Calculations on MoW2NbC4 (Pmm2) (lattice parameters set to CrW2NbC4 values) with DFT (PBEsol) yield a D(E) averaged from about 0.2 eV below to about 0.2 eV above E_F of 0.343 states/eV per atom.

With DFT (PBEsol), we obtain for NbGe2 (I4/mmm) (Immm starting geometry) a DOS at the Fermi level of 0.311 states/eV per atom and an average electron speed at the Fermi level of 7.115 10⁵ m/s.

Calculations on B2 CoAl (lattice parameters set to CoFe values) with DFT (PBEsol) yield a D(E) averaged from about 0.2 eV below to about 0.2 eV above E_F of 0.439 states/eV per atom, an average electron speed at the Fermi level of 3.122 10⁵ m/s and a largest local magnetic moment (spin contribution) of 0.000 μ_B.

With PET-OMat-S (machine-learned potential), we obtain for Ag3BiS3 (R3c) (remark: without LO-TO splitting) a maximum zone-center phonon frequency (no LO-TO splitting) of 303 1/cm.

With DFT-LDA, we obtain for Li7Mn4RhO12 (C2) a net magnetic moment μ of 0.58 μB/atom.

With LAK, we obtain for Hf2Mo2C3N (R3m) a D(E) averaged from about 0.2 eV below to about 0.2 eV above E_F of 0.308 states/eV per atom.

With DFT (PBEsol), we obtain for zinc-blende ZnS (F-43m) (remark: without LO-TO splitting) a maximum zone-center phonon frequency (no LO-TO splitting) of 280 1/cm. Measurements on it find a highest zone-centre phonon of 277 cm⁻¹ (Raman scattering at room temperature).

With DFT (PBE), we obtain for LaY2ScO6 (Cm) a ΔE_f of -3.46 eV/atom.

With DFT (PBEsol), we obtain for Hf2TiO6 (Immm) (pressure: 2 GPa) a calculated bandgap energy of 1.69 eV.

Calculations on 2H-TaSe2 (P63/mmc) with PET-MAD-S 1.6 (machine-learned potential) (remark: doubtful: it includes the strain energy of another functional's geometry) yield a relative total energy (R3m phase taken as zero) of 0.96 meV per atom.

Calculations on rhombohedral Ba2BiTaO6 with DFT (PBEsol) yield a lattice parameter a of 6.088 Å, a c of 14.65 Å, a crystallographic density D_x of 8.058 g/cc, a mean distance to the closest neighbouring atom of 2.174 Å, a minimum first-shell coordination distance d_min of Ta of 1.996 Å and a longest center-to-vertex distance in the Ta coordination polyhedron of 1.996 Å.

With HSE06@PBE, we obtain for KInTe2 (I4/mcm) (+4.5% (110) biaxial strain) a calculated bandgap energy of 1.67 eV.